First-principles data

AlCu₄Ti in F4̄3m, #216; PET-MAD-S 1.6 (machine-learned potential) (remark: without LO-TO splitting); highest-frequency Γ mode without LO–TO splitting: 378 cm^-1
LaAcCs₂TeS₃ in Pm, #6; HSE06; computed smallest valence-to-conduction band gap at the same k-point: 2.708 eV
Ba2CuPtGe6 in Amm2; OFR2; mean atomic volume: 21 Å^3/atom
AlAgTe₂ in Pmn2₁, #31, under biaxial strain of -0.8% in the (100) plane; LDA; mean atomic volume: 29 Å^3/atom; vs experiment: unstrained AlAgTe2 (I-42d): volume = 29.31 Å³/atom (diffraction)
AgHSe in Aem2; HISS; computed band gap Eg: 2.0 eV
Ba2STe in R3m; HSE06; mean atomic volume: 38 Å^3/atom
AlIn₂YN₄ in I4̄, #82; mBJ; computed smallest valence-to-conduction band gap at the same k-point: 2.623 eV
Rh₄Cr in I4/m, #87; SevenNet-0 (machine-learned potential); lowest optical phonon frequency at Γ (imaginary shown as negative): 107.1 cm^-1
Heusler SnFe₂Ti, +1.8% shear deformation between [001] and [110]; PBEsol; lowest optical phonon frequency at Γ (imaginary shown as negative): 233.3 cm^-1
Ca2SrHf2O7 in I4/mmm; MS2; computed band gap Eg: 3.7 eV
orthorhombic ScLaO₃ in Pnma, #62, under biaxial strain of -0.8% in the (001) plane; r²SCAN; lowest optical phonon frequency at Γ (imaginary shown as negative): 91.96 cm^-1; mean clamped-ion dielectric constant: 4.641; long-wavelength refractive index n∞ averaged over polarisation directions: 2.154; vs experiment: ScLaO3 (Pnma): refractive index = 2.11 (film, ellipsometry at 400 nm)
CuSrGe₃ in I4mm, #107; rSCAN; mean atomic volume: 20 Å^3/atom
Rh3Ga in Pm-3m; MACE-MPA-0 (machine-learned potential) (remark: without LO-TO splitting); highest-frequency Γ mode without LO–TO splitting: 207 cm^-1
ScRh2PtB in P4/mmm; PET-OMat-S (machine-learned potential); modulus of rigidity (Hill average): 77.55 GPa; polycrystalline Young's modulus (Hill): 205.4 GPa; single-crystal elastic constant C11: 332.9 GPa; single-crystal elastic constant C12: 127.7 GPa; single-crystal elastic constant C13: 114.4 GPa; single-crystal elastic constant C33: 377.4 GPa
V₂MgS₂O₄ in C2/m, #12; PBEsol; conduction-band effective mass: 1.88 m_0
NiLaCa₂Sr in P4/mmm, #123; MS-B86bl; DOS near EF (about ±0.2 eV): 0.766 states/eV per atom